Calculated properties

wolframite NiWO4, (001)-oriented surface, 4.9 Å slab | DFT-PBEsol | ionization energy 6.5 eV
trigonal NbSi2C3 (space group P3m1, trigonal), (11-20)-oriented surface, 6.3 Å slab | DFT-PBEsol | ionization energy 4.3 eV
Sb2Te3, sheet | DFT-r2SCAN | ionization energy 4.9 eV
BiSb3TeSe5, nanosheet | HSE06@PBE | ionization energy 5.6 eV
SnSi2Ge3 (space group P3m1), (11-20) surface, 6.1 Å film, hydrogen-capped | DFT-PBEsol | ionization energy 4.7 eV
β-RuP4 (space group P-1), (010) surface, 13.2 Å film | DFT-PBEsol | ionization energy 5.2 eV
trigonal In3As2Sb (space group P3m1, trigonal), (11-20)-oriented surface, 6.6 Å slab | DFT-PBE | ionization energy 4.7 eV
diamond cubic Si, (110)-oriented surface, 9.7 Å thick hydrogen-passivated film | SCAN | ionization energy 4.9 eV
rhombohedral SrLi4CTe (space group R3m, rhombohedral), (11-20)-oriented surface, 4.3 Å slab | DFT-PBE (remark: doubtful: the cells may differ in a second way, such as a distortion that only some of them made, so their differences needn't come from the stated change) | ionization energy 3.0 eV
baddeleyite-type TiO2 (space group P21/c, monoclinic), (001)-oriented surface, 9.9 Å slab | LDA+U (remark: doubtful: the cells may differ in a second way, such as a distortion that only some of them made, so their differences needn't come from the stated change) | ionization energy 7.8 eV [measured: TiO2 (P42/mnm): ionisation energy = 7.36 eV (single crystal, (001) face, photoelectron spectroscopy)]
KI (potassium iodide), thin (001)-oriented layer, thickness t ≈ 10 Å | DFT-HSE06 | ionization energy 6.4 eV
wurtzite CdS (space group P63mc), (10-10) surface, 3.6 Å film | PBE+D3(BJ) | ionization energy 5.8 eV [measured: CdS (P63mc): ionisation energy = 7.21 eV]
monoclinic In3GaP4 (indium gallium phosphide) (space group Cm, monoclinic), (010)-oriented surface, 6.1 Å slab | DFT-r2SCAN | ionization energy 5.5 eV
β-Ga2O3, (100)-oriented surface, 11.9 Å slab | DFT-PBE | ionization energy 7.0 eV
MoSTe, nanosheet | DFT-HSE06 (remark: doubtful) | ionization energy 4.8 eV
corundum-type In2O3, (0001)-oriented surface, 9.7 Å slab | DFT-PBEsol | ionization energy 6.6 eV [measured: In2O3 (Ia-3): ionisation energy = 8.15 eV]